First-principles data

1. monoclinic Cd3Mn3O8 [C2/m], uniaxial ε_[010] = +1.5%, ε_⊥ = 0: PBEsol largest spin moment on one atom 3.603 μB, energy relative to the unstrained cell 0.497 meV/atom, uniaxial stress, positive in tension 1.062 GPa
2. monoclinic NiMo2TiGe8 [Pm], biaxially strained by -3% in the (010) plane, cell otherwise fixed: PBE density of states within about 0.4 eV of the Fermi level 0.348 states/eV per atom, energy relative to the unstrained cell 29.45 meV/atom, mean in-plane stress, positive in tension -10.16 GPa
3. wurtzite BAs [P63mc], biaxially strained by +2% in the (0001) plane, cell otherwise fixed: GW (G0W0@PBE) theoretical smallest direct gap 2.372 eV [experimental value: unstrained BAs (zinc blende, F-43m): smallest direct gap 4.12 eV (300 K, spectroscopic ellipsometry)]
4. hexagonal AlGa2N3 [P63mc], (10-10) biaxial strain, ε = -2%: PBEsol lattice constant c 15.07 Å, density 5.357 g/cm³, mean distance to the nearest neighbour 1.900 Å, shortest distance from Al to its first shell of neighbours 1.875 Å, longest distance from Al to its first shell of neighbours 1.905 Å, strain normal to the (10-10) plane 1.327 %
5. cubic FeS [F-43m]: r2SCAN magnetic moment 0.48 μB/atom
6. α-quartz SiO2, uniaxial ε_[0001] = +2%, ε_⊥ = 0: GLLB-SC theoretical smallest direct gap 10.00 eV [experimental value: unstrained SiO2 (P42/mnm): optical gap 8.75 eV (single crystal, 290 K, optical absorption threshold)]
7. hexagonal MoC [P63/mmc]: LDA formation energy 0.02 eV/atom [experimental value: MoC (simple hexagonal, P-6m2): formation enthalpy -8.4 kJ/mol, or -0.0435 eV/atom (298 K)]
8. orthorhombic Ti2ZrHfN4 [Pmmm], (010) biaxial strain, ε = +1.6%: PBE longest distance from N to its first shell of neighbours 2.288 Å, strain normal to the (010) plane -0.592 %
9. tetragonal WMoB2 [I41md]: MACE-MPA-0 (machine-learned potential) (remark: without LO-TO splitting) highest zone-center phonon 627 cm-1
10. tetragonal CoBa2HgO4 [P4/mmm], uniaxially strained by -0.75% along [100]: PET-OMat-S (machine-learned potential) volume 19.2 Å³/atom
11. monoclinic ZrHfS4 [P2/m], (100) biaxial strain, ε = -1%: PBE hole mass (harmonic mean over directions) 0.617 m_e
12. gamma-Si3N4, (001) biaxial strain, ε = +2.4%: PBEsol volume 8.6 Å³/atom [experimental value: unstrained Si3N4 (P63/m): volume 10.39 Å³/atom (200 K, diffraction)]
13. AlNbO4 [Cmmm], +1% biaxial strain in the (001) plane: PBE volume 10.7 Å³/atom
14. orthorhombic Zn3CaO4 [Amm2], (010) biaxial strain, ε = +1%: r2SCAN lattice constant a 3.416 Å, lattice constant b 7.766 Å, lattice constant c 8.339 Å, density 4.508 g/cm³, mean distance to the nearest neighbour 1.994 Å, shortest distance from O to its first shell of neighbours 1.947 Å
15. monoclinic Nb3AsP2 [Cm]: PET-MAD-S 1.6 (machine-learned potential) bulk modulus 164 GPa
16. Ba [P63/mmc]: CHGNet 0.3.0 (machine-learned potential) (remark: without LO-TO splitting) highest zone-center phonon 62 cm-1
17. tetragonal Ti2PbSrO6 [P4/mmm], (001) biaxial strain, ε = +2.25%: PBE energy relative to the unstrained cell 11.39 meV/atom, mean in-plane stress, positive in tension 6.548 GPa
18. NaAs [P4/mmm]: MACE-MPA-0 (machine-learned potential) volume 20.7 Å³/atom
19. GeSe, 2D sheet, +3% in-plane biaxial strain: PET-OMat-S (machine-learned potential) (remark: doubtful: it relaxed to a cell whose proportions differ from the given one's by over 8%; without LO-TO splitting) highest zone-center phonon 237 cm-1
20. Na3SbS4 [I-43m]: LAK theoretical band gap 2.73 eV
21. tetragonal AlScLu2O6 [I4/m]: TPSS (remark: doubtful) hole mass (harmonic mean over directions) 1.031 m_e
22. tetragonal Zn3Co [P42/mnm]: PBE density of states within about 0.4 eV of the Fermi level 0.387 states/eV per atom, spin polarisation near the Fermi level 4.18 %, largest spin moment on one atom 0.118 μB
23. trigonal InCu [P3m1]: r²SCAN+D3(BJ) (remark: doubtful: it includes the strain energy of another functional's geometry) formation energy 0.25 eV/atom
24. RuAl3 [P42/mnm]: r2SCAN formation energy -0.53 eV/atom
25. α-Ti, uniaxially strained by +1% along [1-100]: r2SCAN lowest optical phonon at the zone centre (negative if imaginary) 148.8 cm⁻¹
26. Sc2GaN3 [I4/mmm], on the lattice of Sc2InN3: SevenNet-l3i5 (machine-learned potential) shear modulus (Hill average) 87.54 GPa, Young's modulus (Hill average) 216.1 GPa, elastic constant C11 281.1 GPa, elastic constant C12 20.65 GPa, elastic constant C13 107.5 GPa, elastic constant C33 187.5 GPa
27. tetragonal SnSe [P4/nmm]: LDA lowest optical phonon at the zone centre (negative if imaginary) 51.81 cm⁻¹
28. tetragonal BiSrBaCl [P4/mmm]: PBEsol bulk modulus 29 GPa
29. o-HfO2 [Pca21], uniaxially strained by -1.6% along [010]: SCAN hole mass (harmonic mean over directions) 2.229 m_e
30. cubic CaCsCl3: SCAN bulk modulus 29 GPa [experimental value: bulk modulus 25.3 GPa (cubic perovskite, 290 K, high-pressure neutron powder diffraction)]
31. orthorhombic GaCuO2 [Cmmm]: SevenNet-l3i5 (machine-learned potential) volume 12.9 Å³/atom [experimental value: GaCuO2 (R-3m): volume 11.32 Å³/atom (diffraction)]
32. K2NaAlF6 [Fm-3m], -2% biaxial strain in the (111) plane: PBEsol (remark: without LO-TO splitting) highest zone-center phonon 590 cm-1 [experimental value: unstrained K2NaAlF6 (Fm-3m): highest zone-centre phonon 590 cm⁻¹ (infrared band)]